## Cr1 Se3 Sn1 in #148, scheme: MBD-FI, parts: layers
HSE06+MBD-FI (on r2SCAN+rVV10's structures) results
exfoliation energy in HSE06+MBD-FI: 19.5 meV/Å²

## In1 O6 Y3 in #148
G0W0 with the Bethe-Salpeter equation (from r2SCAN) results
remark: estimated for the indirect exciton, with the direct one at 5.47 eV
calculated optical gap by G0W0 and the Bethe-Salpeter equation: 5.30 eV
experiment: Y1.5In0.5O3 (alloy, Ia-3): band gap = 4.7 eV (film, UV-vis transmission)

## K4 O5 Te1 in #79
r²SCAN results
depth of the self-trapped electron's level: 2.21 eV
electron self-trapping energy: 0.77 eV
depth of the level of an electron self-trapped on Te: 2.21 eV

## ScAlCO in P63mc
r2SCAN+rVV10 results
volume: 12 Å³ per atom
experiment: ScAlCO (R-3m): volume = 11.55 Å³/atom (293 K, diffraction)

## TiTa3Si2 in Fmm2
r²SCAN results
net magnetic moment: 0.0 μB per atom

## Ge1 Ni1 O2 in #4, point defect V_O⁰, μ_O at the O-rich limit
r2SCAN+U results
formation energy: 4.1 eV

## Sc2O3 in R-3c
an optimally tuned hybrid results
calculated band gap: 6.8 eV
experiment: Sc2O3 (bixbyite, Ia-3): band gap = 6.3 eV

## LuAg16Al8B7S32 in I-4
B3LYP results
calculated band gap with spin-orbit coupling: 3.16 eV
density: 4.14 g/cm³
energy above competing phases: 97 meV/atom

## Mo1 S24 Sc23 Se24 in #1
HSE results
calculated band gap: 1.8 eV

## As2 Ba1 O8 Zr1 in #12
r²SCAN results
electronic permittivity by r2SCAN: 3.05

## o-zirconium(IV) nitride
HSE results
calculated least direct gap: 2.02 eV
density: 6.38 g/cm³
energy above competing phases: -17 meV/atom
experiment: Zr3N4 (cubic (c-Zr3N4), I-43d): band gap = 1.6 eV, density = 7.15 g/cm³

## HfTaV4 in F-43m
r²SCAN results
remark: the magnetic order is undecided
largest atomic moment: 0.30 μB
magnetisation: 0.24 T
size of the spin polarisation at Fermi level: 57 %
lead of parallel spins over the best other order: 0.0 meV per magnetic atom

## Ca2 Cl5 In1 in #63
r2SCAN+U, scaled to measurement results
energy of Mn²⁺'s emission from r2SCAN+U: 1.94 eV

## Cu2 Ge1 S2 Se1 in #9
r²SCAN results
formation energy: -0.4 eV per atom

## Cs3 Eu4 K1 Mo8 O32 in #22
r²SCAN results
volume: 16 Å³ per atom

## LaWBO6 in P21, atoms: as cut
G0W0 from r2SCAN results
calculated band gap by G0W0: 6.31 eV

## Ba3 Ni1 O4 in #148
r2SCANh results
remark: the magnetic order is undecided
net magnetic moment: 0.0 μB per atom

## AgCuS (silver copper sulfide) in #63
a search for surface states (r2SCAN) results
remark: may differ on a face or cut of like energy
calculated reach of empty surface states into the gap: 0.01 eV
calculated reach of filled surface states into the gap: 0.00 eV
calculated part of the gap that surface states fill: 0.01 eV

## Li2(BF4)F in I41/amd
TASK results
calculated band gap: 11.7 eV

## B2 La1 Ru2 in #70, (111)-oriented surface
r²SCAN results
work function: 2.9 eV

## α-strontium metatantalate, start: r²SCAN
G0W0 from r2SCAN results
least direct gap by G0W0 from r2SCAN: 5.31 eV
excess of the least direct gap over the band gap by G0W0 from r2SCAN: 0.00 eV
experiment: band gap = 4.4 eV (orthorhombic)

## GdGaO3 (gadolinium orthogallate) in #62, (100)-oriented surface
r²SCAN results
surface energy: 1.4 J/m²

## Al1 Hg1 In1 O4 in #74
r²SCAN results
net magnetic moment: 0.0 μB per atom

## Zr9O2N4 in P-3c1, (10-12) surface
r²SCAN results
surface energy: 2.0 J/m²

## α-aluminum oxide in #167
r²SCAN results
calculated least direct gap: 7.13 eV
experiment: band gap = 8.7 eV (α, single crystal)

## Sr2PdTl3 in Cm
r²SCAN results
density: 8.66 g/cm³
energy above competing phases: 8 meV/atom
cohesive energy: 2.83 eV/atom
states at Fermi level: 0.34 per eV per atom

## Cu1 In1 S4 Sn1 in #74, (011)-oriented surface
r²SCAN results
remark: may be polar
surface energy: 0.6 J/m²

## In4 Li1 Ni1 in #140
r2SCAN+rVV10 results
formation energy: -0.2 eV per atom

## 2H-barium manganite in #194
HSE06 (on a learned potential's structures, which DFT didn't relax again where its forces were small, with any size correction from that potential's own relaxations, and in HSE06's lattice) results
migration barrier for interstitial H along the easiest path, by HSE06: 1.021 eV

## Ge1 Nd1 Pd2 in #62, (201)-oriented surface
r²SCAN results
remark: on (201), next to Pd
barrier to splitting adsorbed H2S in r2SCAN: 0.02 eV
energy of H2S's fragments side by side in r2SCAN: -1.50 eV

## Ir3 Ni3 Ti2 in #99
r2SCAN+rVV10 results
density: 13.69 g/cm³
energy above competing phases: 42 meV/atom
cohesive energy: 6.51 eV/atom
states at Fermi level: 0.58 per eV per atom

## Ti3V2Si3 in P63/mcm
GGA-PBEsol results
mean linear thermal expansion at 300 K in the full quasi-harmonic approximation by PBEsol: 7.4 10⁻⁶/K
share of the positive part of the expansion at 300 K that modes with a negative Grüneisen parameter cancel, by PBEsol: 0.00 %
lowest thermal expansion in any direction at 300 K by PBEsol: 5.6 10⁻⁶/K
highest thermal expansion in any direction at 300 K by PBEsol: 10.2 10⁻⁶/K